First-principles data

Task: estimate the hybrid DFT (HSE06) result for Cs2CuNbTe4 (Fddd).
Answer: theoretical electronic band gap 1.45 eV

Task: estimate the DFT (r2SCAN) result for the (0 1 0) surface of SrScTi3SiN3 (Cmcm).
Answer: specific surface energy 0.31 J/m²

Q: What does hybrid DFT (HSE06) give for K2HgSe (Fm-3m)?
A: The theoretical smallest valence-to-conduction band separation at the same k-point is 2.49 eV and the theoretical band gap with SOC is 2.25 eV.

Q: What does hybrid DFT (HSE06) give for PbSi2O5 (P21/c)?
A: The theoretical electronic band gap is 4.98 eV.

Q: What does DFT (r2SCAN) give for LiMg2Al2NbSi2O12 (P21)?
A: The formation energy is -3.02 eV/atom.

Q: What does DFT (r2SCAN) give for Ba3(O2)4 (Pmma)?
A: The calculated density is 4.52 g/cc and the cohesive energy per atom is 4.29 eV/atom.

Q: What does DFT (r2SCAN) give for HfTa2O7 (Ima2)?
A: The average volume per atom is 12.2 Å³ per atom.

Q: What does DFT (r2SCAN) give for V2Fe (I4/mmm)?
A: The calculated density is 6.81 g/cc, the E_hull (compound itself excluded from the hull) is 2 meV per atom, the cohesive energy per atom is 4.76 eV/atom and the total density of states (TDOS) at EF is 0.67 per eV per atom.

Q: What does optB86b-vdW give for PbBi2O4 (R-3m)?
A: The calculated density is 8.32 g/cc and the E_hull (compound itself excluded from the hull) is 113 meV per atom.

Task: estimate the DFT (r2SCAN) result for Cs2MgTe2 (Ibam).
Answer: compression modulus 15 GPa

Task: estimate the DFT (r2SCAN) result for magnesium bichromate (Pa-3).
Answer: formation energy -2.03 eV/atom

Task: estimate the DFT (r2SCAN) result for NaCl-type magnesium selenide.
Answer: compression modulus 66 GPa
As measured, MgSe (Fm-3m) has a bulk modulus of 62.8 GPa (powder, energy-dispersive X-ray diffraction under pressure).

Q: What does DFT (r2SCAN) give for LaNb3O9 (C2/m)?
A: The formation energy is -3.12 eV/atom.

Task: estimate the hybrid DFT (HSE06) result for PbMgTeO6 (P321).
Answer: theoretical smallest valence-to-conduction band separation at the same k-point 2.72 eV

Q: What does hybrid DFT (HSE06) give for GaCr(BO3)2 (R-3)?
A: The theoretical electronic band gap is 5.08 eV.

Task: estimate the DFT (r2SCAN) result for Mo3N2 (R-3m).
Answer: average volume per atom 11.2 Å³ per atom

Q: What does hybrid DFT (HSE06) give for TiC53 (F-43m)?
A: The average volume per atom is 5.8 Å³ per atom.

Task: estimate the DFT (r2SCAN) result for the (1 1 1) surface of Sc7Ga(AsO4)8 (C2/m).
Answer: specific surface energy 0.71 J/m²

Q: What does DFT (r2SCAN) give for Rh7Au5Be10 (Amm2)?
A: The modulus of rigidity (G) is 80 GPa and the modulus of elasticity is 210 GPa.

Q: What does DFT (r2SCAN) give for Hf6Ta3Sn4C6 (P63/mmc)?
A: The formation energy is -0.75 eV/atom.

Task: estimate the r2SCAN0 result for Sr3Y8CrF32 (P1).
Answer: formation energy -4.41 eV/atom

Task: estimate the HSE06+D3 result for Bi2Sn2S5 (P-3m1).
Answer: theoretical smallest valence-to-conduction band separation at the same k-point 0.69 eV, theoretical band gap with SOC 0.16 eV, calculated density 6.22 g/cc and E_hull (compound itself excluded from the hull) 70 meV per atom

Task: estimate the r2SCAN+U result for Ca6CoCr5O24 (I-4m2).
Answer: calculated density 3.20 g/cc and E_hull (compound itself excluded from the hull) 63 meV per atom

Task: estimate the DFT (r2SCAN) result for Ba2IrAu2 (Cmcm).
Answer: compression modulus 49 GPa

Q: What does DFT (r2SCAN) give for Mn2CoSn3 (Cmmm)?
A: The modulus of rigidity (G) is 47 GPa and the modulus of elasticity is 114 GPa.

Task: estimate the DFT (r2SCAN) result for Y2ReO6 (P42/mnm).
Answer: maximum local magnetic moment 0.43 μ_B, saturation magnetic polarisation Js 0.10 T and energy gain of the FM state over the most stable alternative spin configuration 6 meV per magnetic atom

Q: What does r2SCAN+rVV10 give for Tl3GaTe4 (I-42m)?
A: The net spin moment is 0.00 μB per atom.

Q: What does an optimally tuned hybrid (PBE-based) give for Zn2InAsTe2 (P3m1)?
A: The tuned fraction of short-range exact exchange is 33.9 % and the spread Ω of the Wannier function used in the optimal tuning is 3.53 Å².

Q: What does DFT (r2SCAN) give for bismuth copper selenium oxide (P4/nmm)?
A: The net spin moment is 0.00 μB per atom.

Q: What does r2SCANh give for PtGe11O24 (C2)?
A: The theoretical electronic band gap is 3.40 eV.

Q: What does a learned potential (on structures that it relaxed and DFT didn't) give for Si39C41 (P-4m2) (ion: Cu, by: interstitial, directions: 1)?
A: The MLIP migration barrier of interstitial Cu along the lowest-energy path is 2.71 eV.

Q: What does DFT (r2SCAN) give for Co3Pt5 (Cmmm)?
A: The average volume per atom is 14.0 Å³ per atom.